Computed values

[PBEsol] AlSb2Se (P-1, no. 2), lattice parameters set to InSb2Se values: calculated band gap = 0.5 eV
[r2SCAN] La4Ni8AgPtSb6 (I-42m): density of states within about 0.4 eV of the Fermi level = 0.597 states/eV per atom
[HSE06] R-phase NiTi (P-3, no. 147): calculated band gap = 0.0 eV [experiment: NiTi (austenite, Pm-3m): band gap = 0 eV (metallic, no gap)]
[SCAN+rVV10] Ti5Pt4NiGe5 (R3m), at 1.5 GPa: calculated band gap = 1.0 eV
[mBEEF] CuSiO3 (Pmma) (remark: not the ground state; doubtful): hole mass (harmonic mean over directions) = 2.175 m_e
[PET-OMat-S (machine-learned potential)] ordered MgS0.5Se0.5 (I-42d, no. 122): elastic constant C44 = 24.36 GPa, Poisson's ratio (Hill average) = 0.347, longitudinal speed of sound in a polycrystal = 5.196 km/s, transverse speed of sound in a polycrystal = 2.512 km/s, elastic Debye temperature = 287.7 K
[r2SCAN] Ti5P6 (Cmmm, no. 65): density = 4.047 g/cm³, mean distance to the nearest neighbour = 2.410 Å, lattice constant a = 3.410 Å, lattice constant b = 29.98 Å, lattice constant c = 3.413 Å, mean distance from the P site to its first shell of neighbours = 2.422 Å
[LDA] MoCo2Al (Fm-3m), spins 90° spiral: density of states within about 0.4 eV of the Fermi level = 1.248 states/eV per atom, largest spin moment on one atom = 0.656 μB
[WC] Ca3Fe2O5I2 (I4/mmm, no. 139) (remark: doubtful: it includes the strain energy of another functional's geometry): formation energy = -2.2 eV per atom
[HSE06] Mg2LaSmCu4 (P-6m2, no. 187), -0.5% [0001] uniaxial strain: density of states within about 0.2 eV of the Fermi level = 0.526 states/eV per atom, spin polarisation near the Fermi level = 18.64 %, largest spin moment on one atom = 5.705 μB
[r2SCAN+D3(BJ)] selenium(IV) oxide (SeO2) (P2_1, no. 4): volume = 15 Å³ per atom [experiment: SeO2 (P42/mbc): volume = 14.75 Å³/atom (286 K, diffraction)]
[r2SCAN] NiPtZn10 (Imm2, no. 44): density of states within about 0.4 eV of the Fermi level = 0.272 states/eV per atom
[r2SCAN] Pd4Co4Si3Ge (Pm, no. 6): density = 8.910 g/cm³, mean distance to the nearest neighbour = 2.384 Å, lattice constant a = 5.244 Å, lattice constant b = 3.830 Å, lattice constant c = 7.594 Å, β of the conventional cell = 90.39 °
[PET-OMat-S (machine-learned potential)] ZrPd2In5 (I4/mmm): shear modulus (Hill average) = 30.48 GPa, Young's modulus (Hill average) = 81.20 GPa, elastic constant C11 = 114.4 GPa, elastic constant C12 = 53.12 GPa, elastic constant C13 = 68.73 GPa, elastic constant C33 = 117.3 GPa
[r2SCAN] Ta2Nb5 (I4/mmm, no. 139): lattice constant a = 3.301 Å, lattice constant c = 23.14 Å, density = 10.88 g/cm³, mean distance to the nearest neighbour = 2.856 Å
[PET-OMat-S (machine-learned potential)] Mn2Fe3Ge (P6_3/mmc, no. 194): bulk modulus = 187 GPa
[PBEsol] CaPdSi2Ge (I4mm, no. 107), lattice parameters set to CaPdGa2Ge values: calculated band gap = 0.0 eV
[PBEsol] CoCuInSb (P2/m), +1.6% uniaxial strain along [010]: volume = 17 Å³ per atom
[PBEsol] Ni3Sn2Sb (Cmcm, no. 63): calculated band gap = 0.0 eV
[B3PW91] C18H18Cl2N2O2 (P-1), -1% biaxial strain in the (010) plane: calculated band gap = 4.3 eV
[r2SCAN] Rb2GeBr2I2 (I4/mmm): volume = 40 Å³ per atom
[HSE06] SrPb3 (Pm-3m, no. 221): calculated band gap = 0.0 eV [experiment: band gap = 0 eV (a metal, no gap)]
[PET-OMAD-S (machine-learned potential)] HfZrCu2Ga2 (P-6m2, no. 187), ordering with P-6m2 symmetry, 75% of pairs unlike: volume = 16 Å³ per atom
[HSE06] KNaSr2Cl6 (R3, no. 146), under biaxial strain of -1.6% in the (10-10) plane: lattice constant c = 19.43 Å, density = 2.398 g/cm³, mean distance to the nearest neighbour = 2.876 Å, shortest distance from Cl to its first shell of neighbours = 2.838 Å, longest distance from Cl to its first shell of neighbours = 3.242 Å, strain normal to the (10-10) plane = 1.695 %
[PBEsol] InNiSb (F-43m, no. 216): density of states within about 0.2 eV of the Fermi level = 0.368 states/eV per atom, mean Fermi velocity = 7.439 10⁵ m/s, shear modulus (Hill average) = 37.43 GPa, Young's modulus (Hill average) = 99.45 GPa, elastic constant C11 = 158.3 GPa, elastic constant C12 = 65.80 GPa
[SevenNet-0 (machine-learned potential)] Co2Cu2NiAg (Amm2): formation energy = 0.3 eV per atom
[HSE06] Ba2SrI6 (P-62m, no. 189): volume = 41 Å³ per atom
[HSE06] BaCaV2O7 (C2, no. 5): density = 3.615 g/cm³, mean distance to the nearest neighbour = 1.827 Å, lattice constant a = 7.653 Å, lattice constant b = 9.646 Å, lattice constant c = 4.953 Å, β of the conventional cell = 100.5 °
[MACE-MPA-0 (machine-learned potential)] Na2CoNiO4 (C2/m, no. 12): shear modulus (Hill average) = 61.18 GPa, Young's modulus (Hill average) = 154.2 GPa, Poisson's ratio (Hill average) = 0.260, longitudinal speed of sound in a polycrystal = 6.393 km/s, transverse speed of sound in a polycrystal = 3.641 km/s, elastic Debye temperature = 554.9 K
[r2SCAN+D3(BJ)] In7GaSe4S4 (P3m1), -0.75% uniaxial strain along [0001]: mean electron effective mass = 0.18 electron masses
[r2SCAN] Co2Pd2GeSi (P4mm, no. 99) (remark: doubtful): volume = 14 Å³ per atom
[r2SCAN] cobalt distannide (CoSn2) (I4/mcm, no. 140), -2.25% uniaxial deformation along [001], cell otherwise fixed: calculated band gap = 0.0 eV